First-principles data

Formula, Space group, System, experiment, Method, Remark, Result
FeGeLiO4, "P6222, no. 180", -, -, r2SCAN meta-GGA, -, net moment 0.24 μB/atom
O8Si3Ti, "P-43m, no. 215", -, -, DFT (PBEsol), -, calculated smallest direct gap 2.738 eV
tungsten molybdenum oxide W3MoO12, "P4mm, no. 99", -0.8% biaxial strain in the (001) plane, -, DFT (PBE), -, lattice constant a 5.306 Å; lattice constant c 8.128 Å; density 6.092 g/cm³; mean distance to the nearest neighbour 1.823 Å; shortest distance from W to its first shell of neighbours 1.747 Å; longest distance from W to its first shell of neighbours 1.906 Å
cadmium mercury zinc selenide CdHgZnSe3, "Imm2, no. 44", -, -, Stillinger-Weber (force field), -, shear modulus (Hill average) 25.10 GPa; Young's modulus (Hill average) 65.61 GPa; Poisson's ratio (Hill average) 0.307; longitudinal speed of sound in a polycrystal 3.715 km/s; transverse speed of sound in a polycrystal 1.961 km/s; elastic Debye temperature 220.1 K
aluminum indium phosphide Al3InP4, "P-43m, no. 215", P-42m order, -, DFT (PBE), -, volume 22.1 Å³/atom
AgAsBr2Sn2, "P-6m2, no. 187", -, -, DFT (PBEsol), doubtful: the cell is unstable against strain in DFT, elastic constant C11 54.13 GPa; elastic constant C12 30.27 GPa; elastic constant C13 35.02 GPa; elastic constant C33 94.93 GPa; elastic constant C44 -21.08 GPa
SnCdO2, Aem2, on the lattice of SnGeO2, -, rev-vdW-DF2, -, hole mass (harmonic mean over directions) 0.935 m_e
calcium lead zirconium oxide CaPbZr2O6, "P4mm, no. 99", -, -, DFT (PBE), -, mean electron mass 0.49 m_e
alpha-HNaO, "Cmcm, no. 63", started as P21/m, "formation enthalpy -426.6 kJ/mol (α, 298 K)", PBEsol+D3, doubtful: it relaxed to a cell whose proportions differ from the given one's by over 8%, energy of formation -1.53 eV/atom
zirconium titanium oxide ZrTi3O8, "C222, no. 21", -, -, DFT (PBE), -, lattice constant a 5.443 Å; lattice constant b 10.03 Å; lattice constant c 5.452 Å; density 4.049 g/cm³; mean distance to the nearest neighbour 1.954 Å; shortest distance from Zr to its first shell of neighbours 2.061 Å
intermetallic SrCaNi5Zn5, "Cmm2, no. 35", "+3% uniaxial strain along [100], other dimensions held", -, DFT (PBE), -, "density of states within about 0.4 eV of the Fermi level 0.604 states/eV per atom; energy relative to the unstrained cell 4.897 meV/atom; uniaxial stress, positive in tension 3.435 GPa"
TaMoS2Se2, P3m1, -, -, WC, -, density of states within about 0.4 eV of the Fermi level 0.354 states/eV per atom
bismuth nickel oxide BiNiO3, "P4mm, no. 99", at 6 GPa, -, DFT-LDA, -, volume 10.5 Å³/atom
SSe7W4, "P3m1, no. 156", "+2.4% biaxial strain in the (0001) plane, other dimensions held", -, GFN1-xTB (tight binding), -, mean electron mass 0.61 m_e
HfTi3O8, C222, -1.5% biaxial strain in the (100) plane, -, GFN1-xTB (tight binding), -, calculated band gap 1.59 eV
magnesium zinc oxide MgZnO2, "P-6m2, no. 187", -2.25% biaxial strain in the (10-10) plane, -, PBE+U, -, "hole mass (harmonic mean over directions) 1.075 m_e; energy relative to the unstrained cell 6.333 meV/atom; mean in-plane stress, positive in tension -3.939 GPa"
I2Li4O, "I4/mmm, no. 139", -, -, HSE06@PBE, -, calculated band gap 5.38 eV
O4SiSn, "F222, no. 22", "-3% biaxial strain in the (001) plane, other dimensions held", -, MACE-MPA-0 (machine-learned potential), -, "energy relative to the unstrained cell 14.77 meV/atom; mean in-plane stress, positive in tension -4.638 GPa"
lanthanum iron aluminum oxide La2FeAlO6, "R-3, no. 148", +2.4% uniaxial strain along [1-100], -, PET-OMat-S (machine-learned potential), -, "energy relative to the unstrained cell -0.251 meV/atom; uniaxial stress, positive in tension 3.416 GPa"
MoSe6Te2W3, "Pm, no. 6", -, -, rev-vdW-DF2, -, lattice constant a 5.809 Å; lattice constant b 3.360 Å; lattice constant c 13.46 Å; density 8.703 g/cm³; mean distance to the nearest neighbour 2.576 Å; β of the conventional cell 90.02 °
C2GeSi3, "Imm2, no. 44", -0.8% uniaxial strain along [100], -, DFT (PBEsol), -, longest distance from C to its first shell of neighbours 1.928 Å; mean transverse strain 0.236 %
S2Se2VW, "P-6m2, no. 187", -, -, PBE+D3(BJ), -, net moment 0.12 μB/atom
intermetallic Mn3CoNi4, "Cmmm, no. 65", +0.8% biaxial strain in the (001) plane, -, PET-OMat-S (machine-learned potential), -, volume 11.9 Å³/atom
SiTeO4, Cmmm, at 15 GPa, -, PET-OMAD-S+D3(BJ) (machine-learned potential), -, volume 10.3 Å³/atom
MgS3TeZn3, "P3m1, no. 156", "+3% uniaxial strain along [11-20], other dimensions held", -, DFT (PBEsol), -, mean distance to the nearest neighbour 2.390 Å; shortest distance from Zn to its first shell of neighbours 2.319 Å; longest distance from Zn to its first shell of neighbours 2.641 Å
GeO8Si3, "P-4m2, no. 115", -, -, DFT (PBEsol), -, energy of formation -2.50 eV/atom
strontium titanium oxide SrTiO3, "P4mm, no. 99", -, "SrTiO3 (Pm-3m): electronic permittivity 6.1 (refractive index squared), refractive index 2.49; SrTiO3 (phase not stated): size of the birefringence 0.001 (single crystal, 99% 18O-substituted, ferroelectric, approximate low-temperature maximum, zero field, rotating analyzer)", DFT (PBE), -, mean electronic relative permittivity 6.128; long-wavelength refractive index (mean over directions) 2.475; birefringence (extraordinary less ordinary index) -0.030
gallium aluminum oxide GaAlO3, "R32, no. 155", -3.6% biaxial strain in the (11-20) plane, -, DFT (PBEsol), doubtful, hole mass (harmonic mean over directions) 1.792 m_e
Br2Fe2O5Sr3, "I4/mmm, no. 139", +2.25% uniaxial strain along [001], -, PBE+D3(BJ), -, mean transverse strain -0.246 %
intermetallic ZrTaCu2, "P4mm, no. 99", -, -, DFT (PBE), -, volume 16.2 Å³/atom
Si, C2/m, -0.8% biaxial strain in the (001) plane, "unstrained Si (diamond cubic, Fd-3m): highest zone-centre phonon 520 cm⁻¹ (single crystal, micro-Raman)", r2SCAN meta-GGA, without LO-TO splitting, top optical phonon 546 cm-1
Zn2SSe, P63mc, -, -, DFT (PBEsol), -, lowest optical phonon at the zone centre (negative if imaginary) 39.43 cm⁻¹